First-principles data

[LDA] YScN2 (space group P4/mmm): theoretical bandgap energy = 0.00 eV
[HSE06] tetragonal lithium scandate (space group P4_12_12): theoretical bandgap energy = 5.76 eV
[LDA] trigonal hafnium oxide (space group P-3m1), two-dimensional (2D) nanosheet, 3L: theoretical bandgap energy = 4.61 eV [observed: bulk HfO2 (phase not stated): band gap 5.68 eV]
[HSE06] cubic aluminum phosphide: theoretical bandgap energy = 2.32 eV [observed: band gap 2.45 eV (300 K, indirect)]
[r2SCAN+D3(BJ)] Mg3ICl5 (space group P31m), sheet, 2 layers: theoretical bandgap energy = 5.69 eV
[PBE] rhombohedral Li2TaNbO6 (lithium tantalum niobium oxide) (space group R3): theoretical bandgap energy = 3.51 eV
[HSE06@PBE] orthorhombic CsAgCl2: theoretical bandgap energy = 3.79 eV [observed: optical gap 4.17 eV (powder, UV-vis spectrum)]
[PBEsol] monoclinic Ga2PSb (space group Cm): theoretical bandgap energy = 0.00 eV
[r2SCAN+SOC] tetragonal LaB5C (space group P4mm): theoretical bandgap energy = 0.00 eV
[PBE] (0 1 0)-oriented monoclinic In2AsSb surface (space group Cm), d_slab = 5.7 Å: theoretical bandgap energy = 0.00 eV [observed: InAs0.50Sb0.50 (alloy, zinc blende, F-43m): band gap 0.11 eV (film, 5 K, magneto-infrared transmission)]
[PBE] orthorhombic PdNiSi2 (palladium nickel silicide) (space group Pmc2_1), (1 1 0) surface plane, d_slab = 8.8 Å: theoretical bandgap energy = 0.00 eV
[r2SCAN] tetragonal Ba2Ti2S5O (space group I4/mmm): theoretical bandgap energy = 0.00 eV
[HSE06] rhombohedral BiSbSe3 (space group R3m), two-dimensional (2D) nanosheet, number of layers: 1: theoretical bandgap energy = 1.20 eV
[PBE0@PBE] Cs2Se3 (space group Cmc21), (100) surface, 12.2 Å film: theoretical bandgap energy = 2.47 eV
[PBEsol] ThAs (space group Fm-3m): theoretical bandgap energy = 0.00 eV
[HSE06@PBE] Na2Ga2Si3GeO12 (space group P1): theoretical bandgap energy = 5.79 eV
[PW91] chalcopyrite CuGaSe2 (space group I-42d): theoretical bandgap energy = 0.29 eV [observed: band gap 1.68 eV (chalcopyrite, 300 K)]
[PBE] HgInAlO4 (space group R3m), (11-20) surface, 8.4 Å film: theoretical bandgap energy = 1.17 eV
[RPBE] SiGe (space group Imm2): theoretical bandgap energy = 0.27 eV [observed: Si0.5Ge0.5 (alloy, amorphous): optical gap 1.45 eV (film, hydrogenated a-Si,Ge:H, about 50 at.% Ge, glow discharge, Tauc plot)]
[HSE06@PBE] monoclinic W2MoS3Se3 (space group Cm): theoretical bandgap energy = 1.28 eV
[HSE06@PBE] (11-20)-oriented A-type lanthanum oxide surface, d_slab = 9.8 Å: theoretical bandgap energy = 4.02 eV [observed: bulk La2O3 (P-3m1): band gap 6.0 eV (approximate)]
[PBE] PtPd3Ni2Si3 (space group Amm2), (010) surface, 10.6 Å film: theoretical bandgap energy = 0.00 eV
[PBE+D3] zinc-blende magnesium telluride: theoretical bandgap energy = 1.87 eV [observed: band gap 3.5 eV (quoted in the Experimental column of Table 1)]
[HSE06@PBE] BiSbS2Te, sheet: theoretical bandgap energy = 1.73 eV
[HSEsol] monoclinic Sb4SeTe5 (space group C2/m), two-dimensional (2D) nanosheet, 2L: theoretical bandgap energy = 0.62 eV
[PBEsol] monoclinic WMoSe4 (tungsten molybdenum selenide) (space group C2/m), two-dimensional (2D) nanosheet, 2L: theoretical bandgap energy = 1.16 eV [observed: Mo0.5W0.5Se2 (monolayer, P63/mmc): optical gap 1.57 eV (monolayer, 300 K, photoluminescence)]
[PBE] trigonal RhRu2 intermetallic (space group P-3m1): theoretical bandgap energy = 0.00 eV
[PBEsol] Y2CoAgSb2 (space group R3m), (11-20) surface, 4.6 Å film: theoretical bandgap energy = 0.16 eV
[LDA] (11-20)-oriented thallium indium disulfide-III surface, d_slab = 7.7 Å: theoretical bandgap energy = 1.31 eV [observed: bulk TlInS2 (layered, C2/c): band gap 2.28 eV (fundamental absorption edge)]
[HSE06@PBE] GaAl2As3 (gallium aluminum arsenide), (010) slab, slab thickness ca. 12 Å, Miller indices {110} in the underlying cubic lattice, P substitution at the outermost As positions: theoretical bandgap energy = 1.70 eV
[LDA] FeCl2 (space group P42/mnm), (100) surface, 14.9 Å film (remark: not the ground state): theoretical bandgap energy = 0.00 eV
[LDA] (1 0 1)-oriented tetragonal titanium diantimonide surface (space group I4/mcm), d_slab = 10.8 Å: theoretical bandgap energy = 0.00 eV